Within rev-vdW-DF2, Zr2PtS6 in P-3m1 is found to have a directionally averaged hole effective mass (harmonic mean) of 0.932 m_e.
CaOF in C2/m, #12 was studied in PBEsol+D3 (remark: doubtful), where its directionally averaged hole effective mass (harmonic mean) equals 7.761 m_e.
SiAsS3 in C2/m was studied in vdW-DF-cx, where its directionally averaged hole effective mass (harmonic mean) equals 1.306 m_e.
Within DFT-PBEsol, Mg3Zn3S5Se in P1, #1 is found to have a directionally averaged hole effective mass (harmonic mean) of 0.511 m_e.
Within GFN1-xTB (tight binding), 2H-tungsten diselenide (+3.38% shear strain between [1-100] and [11-20]) is found to have a directionally averaged hole effective mass (harmonic mean) of 0.770 m_e, an elastic strain energy of 5.323 meV/atom and a shearing stress (τ) of 2.671 GPa. In experiments on WSe2 (1H monolayer, P63/mmc), the hole mass is 0.4 m_e (monolayer, doped, scanning SET compressibility).
Rb2HfClBr5 in I4mm was studied in rev-vdW-DF2 (remark: doubtful), where its directionally averaged hole effective mass (harmonic mean) equals 1.041 m_e.
Within DFT (LDA), Pb2CdI6 (lead cadmium iodide) in P-31m, #162 is found to have a directionally averaged hole effective mass (harmonic mean) of 0.580 m_e.
HfTi2SnS8 (hafnium titanium tin sulfide) in P3m1, #156 (at 1 GPa) was studied in rVV10 (remark: doubtful: the gap is so narrow that the bands may be inverted), where its directionally averaged hole effective mass (harmonic mean) equals 0.771 m_e.
C4H4O2 in P2_1, #4 (at 0.5 GPa) was studied in r2SCAN+D3(BJ) (remark: doubtful: two programs disagree under rVV10), where its directionally averaged hole effective mass (harmonic mean) equals 2.947 m_e.
Within DFT-PBEsol, CsAg2Br3 (cesium silver bromide) in Cmcm, #63 is found to have a directionally averaged hole effective mass (harmonic mean) of 1.063 m_e, a Hill-averaged shear modulus G_H of 4.97 GPa, a VRH-averaged elastic modulus E of 13.07 GPa, a ν (Hill average) of 0.313 and a longitudinal wave velocity of the polycrystalline aggregate of 1.925 km s⁻¹.
Within SG4, HgGaN3O6 in R3, #146 (remark: doubtful) is found to have a directionally averaged hole effective mass (harmonic mean) of 2.151 m_e.
Sr2SnS3 in C2/m was studied in DFT-PBEsol, where its directionally averaged hole effective mass (harmonic mean) equals 0.770 m_e and its relative energy vs. Immm ordering equals 11.19 meV/atom.
Within DFT-PBEsol, InAl2PSb2 in Cm, #8 is found to have a directionally averaged hole effective mass (harmonic mean) of 0.358 m_e.
Within r2SCAN+D3(BJ), C2H8N2 in P21/c (at 4 GPa) (remark: doubtful) is found to have a directionally averaged hole effective mass (harmonic mean) of 1.015 m_e.
Within DFT-r2SCAN, SrTiN2O8 in C2/c is found to have a directionally averaged hole effective mass (harmonic mean) of 1.618 m_e.
Within mBEEF, Y3NbO7 (yttrium niobium oxide) in Pnma, #62 is found to have a directionally averaged hole effective mass (harmonic mean) of 3.053 m_e.
Within DFT-PBEsol, an atomically thin sheet of InGaSSe (+1.5% biaxial strain in its plane) is found to have a directionally averaged hole effective mass (harmonic mean) of 0.625 m_e, an elastic strain energy of 2.417 meV/atom and a mean in-plane 2D stress (positive = tensile) of 0.608 N/m.
scandium(III) sulfide in Fddd, #70 (at 0.5 GPa) was studied in DFT-PBEsol, where its directionally averaged hole effective mass (harmonic mean) equals 0.420 m_e.
Within DFT-r2SCAN, C8H6Te2 in P21/c (remark: doubtful) is found to have a directionally averaged hole effective mass (harmonic mean) of 2.305 m_e.
Within DFT (LDA), LiBa2O6Br in Fm-3m, #225 (remark: doubtful: the gap is so narrow that the bands may be inverted) is found to have a directionally averaged hole effective mass (harmonic mean) of 1.389 m_e.
AgScSe2 in P3m1 was studied in DFT-PBEsol, where its directionally averaged hole effective mass (harmonic mean) equals 0.307 m_e, its Hill-averaged shear modulus G_H equals 17.55 GPa, its VRH-averaged elastic modulus E equals 48.48 GPa, its single-crystal elastic constant C11 equals 93.73 GPa and its single-crystal elastic constant C12 equals 46.48 GPa.
Ga7NP6 in I-4m2, #119 was studied in DFT-r2SCAN, where its directionally averaged hole effective mass (harmonic mean) equals 0.240 m_e.
Within DFT (LDA), Sn4Mg4Te3Se5 in Cmm2, #35 is found to have a directionally averaged hole effective mass (harmonic mean) of 0.236 m_e.
ordered In0.5Al0.5N in P-3m1, #164 was studied in DFT (LDA), where its directionally averaged hole effective mass (harmonic mean) equals 0.943 m_e.
Within DFT-PBEsol, ruthenium tetraphosphide in C222_1, #20 is found to have a directionally averaged hole effective mass (harmonic mean) of 0.353 m_e.
Within LDA (VWN), bismuth selenoiodide in P2_1/m, #11 is found to have a directionally averaged hole effective mass (harmonic mean) of 1.886 m_e.
Within SCC-DFTB+LJ (tight binding), C34H22S4 in C2/m, #12 (at 1.5 GPa) is found to have a directionally averaged hole effective mass (harmonic mean) of 2.703 m_e.
Within vdW-DF-cx, Sr2TeCl2 in R-3m, #166 is found to have a directionally averaged hole effective mass (harmonic mean) of 0.664 m_e, a Hill-averaged shear modulus G_H of 13.65 GPa, a VRH-averaged elastic modulus E of 35.29 GPa, a single-crystal elastic constant C11 of 61.52 GPa and a single-crystal elastic constant C12 of 20.66 GPa.
Within mBJ, Lu3AlO6 (lutetium aluminum oxide) in R3, #146 (at 9 GPa) (remark: doubtful) is found to have a directionally averaged hole effective mass (harmonic mean) of 2.586 m_e.
C12H12N2Te2 in P-1, #2 (at 1 GPa) was studied in rVV10, where its directionally averaged hole effective mass (harmonic mean) equals 0.947 m_e.
C5H6N2O5 in P-1, #2 (at 1 GPa) was studied in rVV10, where its directionally averaged hole effective mass (harmonic mean) equals 2.070 m_e.
Cs2TlAlCl6 (cesium thallium aluminum chloride) in Fm-3m, #225 (+0.75% biaxial strain in the (111) plane) was studied in GLLB-SC, where its directionally averaged hole effective mass (harmonic mean) equals 1.476 m_e.